DFT results

Formula & Symmetry & System & experiment & Theory & Remark & Computed E$_g$ [eV] \\
\hline
cubic CmCd$_3$O$_4$ & Pm$\bar{3}$m & - & - & WC & doubtful & 0.0 \\
Ti3VS8 & Immm & - & - & optB86b-vdW+SOC & - & 0.0 \\
rhombohedral Sr$_4$Pt$_2$Au & R$\bar{3}$m & (0001) surface plane, 8.5 Å thick film & - & HSE & - & 0.0 \\
tetragonal Ba$_2$Y$_2$Bi$_2$S & I4/mmm & (100) surface plane, 7.7 Å thick film & - & GGA-PBEsol & - & 0.0 \\
rhombohedral CoAuSn$_6$ & R$\bar{3}$ & (10$\bar{1}$0) surface plane, 9.1 Å thick film & - & HSEsol & - & 0.0 \\
rhombohedral potassium calcium bromide & R$\bar{3}$ & (0001) surface plane, 14.3 Å thick film & - & HSE12 & - & 6.0 \\
hexagonal PtCu$_3$ & P6$_3$/mmc & (0001) surface plane, 6.3 Å thick film & bulk PtCu3 (disordered fcc (A1), Fm-3m): band gap 0 eV (metallic, no gap) & HSE & - & 0.0 \\
tetragonal NbMo$_2$ & I4/mmm & (110) surface plane, 9.0 Å thick film & - & HSE & - & 0.0 \\
orthorhombic HgZn$_2$O$_3$ & Fdd2 & (010) surface plane, 15.3 Å thick film & - & r2SCAN+SOC & - & 0.5 \\
tetragonal Nb$_4$VGa$_3$ & I4/mcm & (101) surface plane, 8.9 Å thick film & - & HSE & - & 0.0 \\
tetragonal MgY$_2$Cu$_2$ & P4/mbm & - & - & HSE & - & 0.0 \\
K4InBr5 & I4/m & - & - & HSE & - & 3.8 \\
cubic YbPb$_3$ & Pm$\bar{3}$m & (111) surface plane, 5.6 Å thick film & bulk YbPb3 (L1_2, Pm-3m): band gap 0 eV (a metal, no gap) & HISS+SOC & - & 0.0 \\
Li2TlAsSe3S & #8 & - & - & HSE & - & 1.7 \\
monoclinic gadolinium orthoniobate & P2/c & (010) surface plane, 10.9 Å thick film & bulk GdNbO4 (monoclinic fergusonite, C2/c): band gap 4.93 eV (powder, UV-vis diffuse reflectance) & HSE03 & - & 4.4 \\
tetragonal LaPd$_2$GaGe & P4/nmm & - & - & r2SCAN+rVV10 & - & 0.0 \\
orthorhombic InRuCo$_2$C & Cmmm & - & - & HISS & - & 0.0 \\
monoclinic Ca$_3$Zn$_2$Ge$_4$ & C2/m & (010) surface plane, 6.3 Å thick film & - & HSE & - & 0.0 \\
hexagonal InVSe$_2$ & P$\bar{6}$m2 & (11$\bar{2}$0) surface plane, 4.9 Å thick film & - & HISS & doubtful & 0.4 \\
ScAuAg & - & (100)-cut slab, roughly 9 Å in thickness, outermost Ag sites occupied by Cu & - & HISS+SOC & - & 0.0 \\
cubic Ca$_2$Rh$_6$B & Fm$\bar{3}$m & - & - & HSE & - & 0.0 \\
monoclinic Zr$_2$Ta$_3$Ge$_4$ & P2$_1$/c & - & - & HSE & - & 0.0 \\
trigonal Cs$_2$PdNiH$_6$ & P$\bar{3}$m1 & - & - & LDA & - & 0.3 \\
orthorhombic Ca$_3$PbH$_2$ & Cmcm & (110) surface plane, 6.9 Å thick film & - & HSE & - & 0.0 \\